## Mn2CoPt2Ni3 [Amm2]
PET-OMat-S (machine-learned potential) results
remark: without LO-TO splitting
maximum zone-center phonon frequency (no LO-TO splitting): 257 1/cm

## CuPrO3 [R-3c, No. 167], +3.38% shear strain between [11-20] and [0001]
hybrid DFT (HSE06) results
remark: doubtful
maximum local spin moment: 1.873 Bohr magnetons

## Hf4ZrVN4 [Cm]
hybrid DFT (HSE06) results
formation energy: -1.40 eV/atom

## MoNbO5 [P4/nmm, No. 129]
DFT (LDA) results
calculated E_gap: 0.00 eV

## CaSrNaKI6 [R3, No. 146], +1% uniaxial strain along [11-20]
SevenNet-l3i5 (machine-learned potential) results
E_strained − E_unstrained: 0.142 meV/atom
tension-positive uniaxial stress: 0.101 GPa

## ZnPd4La [P-6m2, No. 187]
GAM results
density of states within about 0.2 eV of the Fermi energy: 0.497 states/eV per atom
energy relative to the Cmmm phase: 87.24 meV/atom

## Sb2CuCS2 [P3m1]
hybrid DFT (HSE06) results
density of states within about 0.2 eV of the Fermi energy: 0.302 states/eV per atom

## NaHTe [P4/nmm, No. 129]
r2SCAN+D3(BJ) results
average volume per atom: 25.4 A^3/atom

## ordered HgSe0.8Te0.2 [R3m, No. 160], -3% biaxial strain in the (0001) plane
Stillinger-Weber (force field) results
E_strained − E_unstrained: 12.76 meV/atom
direction-averaged in-plane stress σip (positive for tension): -2.366 GPa

## Y3Pd3CdPb2 [Amm2], on the lattice of Y3Pd3Zn2Cd
DFT (PBEsol) results
density of states within about 0.2 eV of the Fermi energy: 0.624 states/eV per atom

## NaLiGeTeO6 [R3], -1% biaxial strain in the (0001) plane
DFT (r2SCAN) results
effective mass of electrons: 0.51 m₀

## Cu10RuCo [Cm, No. 8], Imm2 order
HSEsol results
density of states within about 0.4 eV of the Fermi energy: 0.309 states/eV per atom
spin polarisation of the electronic states near the Fermi level: 4.41 %
maximum local spin moment: 2.176 Bohr magnetons

## ordered Mg0.8Zn0.2S [R3m, No. 160], -1.5% uniaxial strain along [11-20]
DFT (r2SCAN) results
directional harmonic mean hole mass ⟨1/mh*⟩⁻¹: 0.693 m₀
E_strained − E_unstrained: 1.063 meV/atom
tension-positive uniaxial stress: -1.017 GPa

## hexagonal close-packed Al, -0.8% uniaxial strain along [0001]
OFR2 results
remark: doubtful: the k-mesh, or the interpolation on it, may be too coarse
average volume per atom: 15.8 A^3/atom
experimental value: unstrained Al (Fm-3m): volume 16.41 Å³/atom (diffraction)

## OsMnBaO6 [P312, No. 149], -1.5% biaxial strain in the (0001) plane
r2SCAN-L results
net spin moment: 0.56 μ_B/atom

## PtPd3CoFe5 [Pmm2, No. 25]
DFT (r2SCAN) results
net spin moment: 1.89 μ_B/atom

## YRuPO [P4/nmm], -0.5% biaxial strain in the (001) plane
SevenNet-0 (machine-learned potential) results
average volume per atom: 15.7 A^3/atom

## Al2B6N5P3 [P3m1], +1% uniaxial strain along [1-100]
DFT (r2SCAN) results
average volume per atom: 9.4 A^3/atom

## ReCoAs2 [P63/mmc, No. 194]
HSE12s results
remark: doubtful: it relaxed to a cell whose proportions differ from the given one's by over 8%
c33: 278.7 GPa
c44: 155.6 GPa
Poisson's ratio (Hill): 0.322

## Ta3N5 [Cmcm], +0.5% biaxial strain in the (100) plane
DFT (r2SCAN) results
unit-cell edge length a: 3.862 Å
lattice parameter b: 10.33 Å
cell length c: 10.36 Å
volumetric mass density: 9.850 g/cc
average nearest-neighbor distance: 2.000 Å
shortest N–X distance (X in the first shell): 1.956 Å
experimental value: Ta3N5 (Cmcm): a = 3.893, b = 10.264, c = 10.264 Å (diffraction, on the paper's own axes); unstrained Ta3N5 (Cmcm): density 9.85 g/cm³

## Cu6LuN8 [Fm-3m, No. 225]
optB86b-vdW results
remark: doubtful: the run may have ended in a false, metastable or unconverged electronic or spin state
net spin moment: 0.00 μ_B/atom

## MnAu4Te4 [I-42m, No. 121]
PBEsol+SOC results
net spin moment: 0.43 μ_B/atom

## Al4Ir5W [P4/mmm, No. 123]
DFT (r2SCAN) results
average volume per atom: 13.7 A^3/atom

## C4H12Br2CuN20 [P4nc, No. 104]
HISS results
maximum local spin moment: 0.780 Bohr magnetons